Calculated properties

- Li₂CaMgAl₂N₄ (space group Pc, No. 7): r²SCAN volume 11.2 Å^3/atom
- Rb2SrB3CN2 (space group C2): GGA-PBEsol volume 25.8 Å^3/atom
- TlHf₂S₄ (space group P2₁/m, No. 11): r²SCAN volume 25.5 Å^3/atom
- Hg₁₀Zn₆TcO₁₇(OH) (space group P1, No. 1): r²SCAN volume 15.0 Å^3/atom
- CsK₇Si₈ (space group P23, No. 195): r2SCAN+rVV10 volume 31.6 Å^3/atom
- CsRbKSnBS₅ (space group P1̄, No. 2): r2SCAN+rVV10 volume 28.7 Å^3/atom
- W₄O₁₁Te₂ (space group I4/mmm, No. 139): r²SCAN volume 16.0 Å^3/atom
- SrYScHf₂N₅ (space group R3m, No. 160): r²SCAN volume 13.2 Å^3/atom
- cubic antiperovskite Ca₃BiN: r²SCAN volume 23.3 Å^3/atom; vs experiment: volume = 23.36 Å³/atom (diffraction)
- Bi2WO6 (space group P321): r²SCAN volume 14.5 Å^3/atom; vs experiment: Bi2WO6 (Pca21): volume = 13.53 Å³/atom (296 K, diffraction)
- Na₂Zn₁₁S₁₂ (space group P4₂/nmc, No. 137): r2SCAN+rVV10 volume 19.3 Å^3/atom
- MgV2O6·2H2O (space group C2/m): r2SCAN+rVV10 volume 9.6 Å^3/atom
- AgHf₈C₄Br₈ (space group P3̄m1, No. 164): GGA-PBEsol volume 19.9 Å^3/atom
- CaLa2S4 (space group I-42d): r²SCAN volume 23.6 Å^3/atom
- Ca₁₈Mg₅PtO₂₄ (space group P1, No. 1): PBE0 volume 12.8 Å^3/atom
- KTlBa5Nb8O26 (space group P2): r²SCAN volume 15.7 Å^3/atom